{"compound": "Cl8O7", "space_group": "P1, triclinic", "method": "r²SCAN+D4", "average volume per atom [Å3/atom]": 20}
{"compound": "MgCd2S3", "space_group": "Immm", "method": "r²SCAN+rVV10", "average volume per atom [Å3/atom]": 19}
{"compound": "Tb3Pd4Ge4", "space_group": "Immm, orthorhombic", "method": "GGA-PBE", "average volume per atom [Å3/atom]": 19}
{"compound": "aluminum metaborate", "space_group": "C2/c, monoclinic", "method": "r²SCAN+rVV10", "average volume per atom [Å3/atom]": 9}
{"compound": "HgAs2O6", "space_group": "P-31m, trigonal", "method": "r²SCANh", "average volume per atom [Å3/atom]": 11, "measured": "volume = 11.28 Å³/atom (293 K, diffraction)"}
{"compound": "VCrMnAl", "space_group": "F-43m, cubic", "method": "r²SCAN", "average volume per atom [Å3/atom]": 13}
{"compound": "MgCrN2", "space_group": "I-42d", "method": "r²SCAN+rVV10", "average volume per atom [Å3/atom]": 12}
{"compound": "Na3VSe4", "space_group": "I-43m, cubic", "method": "GGA-PBE", "average volume per atom [Å3/atom]": 25}
{"compound": "ordered K0.5Li0.5N", "space_group": "P42/mmc, tetragonal", "method": "GGA-PBE", "average volume per atom [Å3/atom]": 17}
{"compound": "SrCdBi2", "space_group": "I4/mmm, tetragonal", "method": "r²SCAN+rVV10", "average volume per atom [Å3/atom]": 31}
{"compound": "NaNi2S3", "space_group": "P-3m1, trigonal", "method": "r²SCAN+rVV10", "average volume per atom [Å3/atom]": 18}
{"compound": "Ca5B3N6", "space_group": "Im-3m, cubic", "method": "r²SCAN+rVV10", "average volume per atom [Å3/atom]": 14}
{"compound": "Li6Mn4O7", "space_group": "R3, rhombohedral", "method": "r²SCAN", "average volume per atom [Å3/atom]": 10}
{"compound": "RaBaPo2Te2", "space_group": "C2, monoclinic", "method": "r²SCAN+rVV10", "average volume per atom [Å3/atom]": 41}
{"compound": "V2ReO6Cl2", "space_group": "P-3m1, trigonal", "method": "r²SCAN+rVV10", "average volume per atom [Å3/atom]": 16}
{"compound": "InHfTaO6", "space_group": "P-1", "method": "r²SCANh", "average volume per atom [Å3/atom]": 11}
{"compound": "chromium nitride", "space_group": "R-3m, rhombohedral", "method": "GGA-PBE", "average volume per atom [Å3/atom]": 8, "measured": "CrN (Fm-3m): volume = 8.92 Å³/atom (diffraction)"}
{"compound": "CaAlSi", "space_group": "I41md", "method": "r²SCAN", "average volume per atom [Å3/atom]": 22}
{"compound": "Ir3S8", "space_group": "R-3", "method": "r²SCAN", "average volume per atom [Å3/atom]": 17}
{"compound": "Cs2FeO(PO4)", "space_group": "Ama2", "method": "r²SCAN+U", "average volume per atom [Å3/atom]": 20}
{"compound": "FeTcF7", "space_group": "P-1", "method": "r²SCAN+U", "average volume per atom [Å3/atom]": 12}
{"compound": "CaMgPd", "space_group": "P-62m", "method": "GGA-PBE", "average volume per atom [Å3/atom]": 23}
{"compound": "NaAgPdF6", "space_group": "P312, trigonal", "method": "r²SCAN+rVV10", "average volume per atom [Å3/atom]": 14}
{"compound": "AlHSe", "space_group": "Pnnm", "method": "r²SCAN+rVV10", "average volume per atom [Å3/atom]": 19}